LiO2Br (space group P42/ncm) (under biaxial strain of +2.4% in the (001) plane, other dimensions fixed) was studied in DD-RSH-CAM, where its computed band gap equals 5.30 eV.

Li6PO5I (space group F-43m) was studied in PBEsol (remark: doubtful), where its hole mass (harmonic mean over directions) equals 3.155 m_e.

Mo2Ag3Co3 (space group Amm2) was studied in PBEsol, where its volume equals 14.0 Å³ per atom.

VPd6In (space group P4/mmm) (P = 5 GPa) was studied in TM, where its magnetic moment equals 0.09 μB per atom.

Ca3In2O6 (space group I4/mmm) (at 3 GPa) was studied in r²SCAN+D4, where its volume equals 14.0 Å³ per atom.

Within PBEsol, CeAs5 (space group P21/m) (at 3 GPa) is found to have a lattice constant a of 4.643 Å, a lattice constant b of 10.01 Å, a lattice constant c of 5.727 Å, a density of 6.915 g/cm³, a mean distance to the nearest neighbour of 2.532 Å and a shortest distance from Ce to its first shell of neighbours of 2.859 Å.

HfTiNbPb (space group P4mm) was studied in PET-MAD-S 1.6 (machine-learned potential) (remark: without LO-TO splitting), where its highest zone-center phonon equals 230 cm⁻¹.

Within PBEsol, Nb3HfO8 (space group Pmmm) (+1% uniaxial strain along [100]) is found to have a density of states within about 0.4 eV of the Fermi level of 0.480 states/eV per atom, an energy relative to the unstrained cell of 0.938 meV/atom and a uniaxial stress, positive in tension of 2.401 GPa.

SiGe3 (space group P3m1) (biaxially strained by -1.5% in the (0001) plane) was studied in GFN1-xTB (tight binding), where its energy relative to the unstrained cell equals 5.424 meV/atom and its mean in-plane stress, positive in tension equals -2.497 GPa.

Within LAK, PdPt3GeSi3 (space group R3m) (remark: doubtful: it includes the strain energy of another functional's geometry) is found to have a formation energy of -0.36 eV per atom.

BaSiO3 (space group P212121) (at 1.5 GPa) was studied in HSE06, where its computed band gap equals 6.43 eV.

Within GFN1-xTB (tight binding), 3R-molybdenum(IV) selenide (uniaxial [0001] strain of -1%) (remark: doubtful: it relaxed to a cell whose proportions differ from the given one's by over 8%) is found to have an electron effective mass of 0.93 electron masses. In the lab, MoSe2 (P63/mmc) shows an electron mass of 0.8 m_e (monolayer).

Within r²SCAN, LaDyNi4Ga2 (space group P-6m2) is found to have a computed band gap of 0.00 eV.

Within PET-OMat-S (machine-learned potential), UCoSn5 (space group P4/mmm) is found to have a formation energy of -0.05 eV per atom.

Zr4FeIr3 (space group I4/mmm) was studied in HSE06, where its formation energy equals -0.77 eV per atom.

Within PBEsol, Ag2HgSnSSe3 (space group Cm) is found to have a formation energy of -0.22 eV per atom.

HgFeRh4Al2 (space group P4/mmm) was studied in r²SCAN, where its density of states within about 0.2 eV of the Fermi level equals 0.205 states/eV per atom, its spin polarisation near the Fermi level equals -19.14 %, its shear modulus (Hill average) equals 83.85 GPa, its Young's modulus (Hill average) equals 221.0 GPa, its elastic constant C11 equals 318.2 GPa and its elastic constant C12 equals 124.9 GPa.

Within PBEsol, PtCoNi (space group P3m1) is found to have a density of 14.05 g/cm³, a mean distance to the nearest neighbour of 2.485 Å, a lattice constant a of 2.618 Å, a lattice constant c of 12.45 Å and a mean distance from the Pt site to its 12 nearest neighbours of 2.690 Å.

Within r²SCAN, BaRh2Sn (space group P63/mmc) (biaxially strained by -1% in the (10-10) plane) is found to have a density of states within about 0.2 eV of the Fermi level of 0.629 states/eV per atom, an energy relative to the unstrained cell of 1.742 meV/atom and a mean in-plane stress, positive in tension of -1.205 GPa.

Sc4Sb2PS (space group P4/mmm) was studied in PBEsol, where its volume equals 21.2 Å³ per atom.

Within HSE12, Mn2Fe5In (space group I4/mmm) (in the Mn2Fe5Al lattice) (remark: doubtful: the cell isn't fully relaxed) is found to have a magnetic moment of 2.78 μB per atom.

Within r²SCAN, Ta2IrAl5 (space group C2/m) (uniaxial [010] strain of +2.4%) is found to have a longest distance from Al to its first shell of neighbours of 2.873 Å and a mean transverse strain of -0.595 %.

Within GFN1-xTB (tight binding), Bi8Te3 (space group R-3m) (uniaxial [0001] strain of -3%) is found to have a volume of 32.2 Å³ per atom.

Within r²SCAN+rVV10, C12Br8N4S2 (space group C2/m) is found to have a formation energy of 0.34 eV per atom.

Within PBEsol, InPtSi (space group Pnma) is found to have a density of states within about 0.4 eV of the Fermi level of 0.297 states/eV per atom.

Within PBEsol, MoP2 (space group Cmc21) (-0.8% biaxial strain in the (001) plane) is found to have a density of states within about 0.2 eV of the Fermi level of 0.159 states/eV per atom, an energy relative to the unstrained cell of 2.218 meV/atom and a mean in-plane stress, positive in tension of -3.173 GPa.

Within HSE06, RbNiO6I (space group P312) is found to have a computed band gap of 3.23 eV.

Ni3Ga (space group I4/mmm) was studied in r²SCAN+rVV10+SOC, where its mean Fermi velocity equals 1.781 10⁵ m/s.

Ti2MoCo6Ni3 (space group R3m) was studied in SevenNet-l3i5 (machine-learned potential), where its volume equals 11.6 Å³ per atom.

Within HSE06+D3, C7H6ClNO2 (space group P-1) (P = 3 GPa) is found to have a volume of 9.1 Å³ per atom. When C7H6ClNO2 (P-1) at ambient pressure is measured, the volume is 10.99 Å³/atom (293 K, diffraction).

Within PET-MAD-S 1.6 (machine-learned potential), MgPd5Zn2 (space group I4/mmm) (remark: without LO-TO splitting) is found to have a highest zone-center phonon of 251 cm⁻¹.

USiS (space group P4/nmm) (biaxially strained by +0.8% in the (001) plane) was studied in PBEsol+SOC, where its magnetic moment equals 0.43 μB per atom.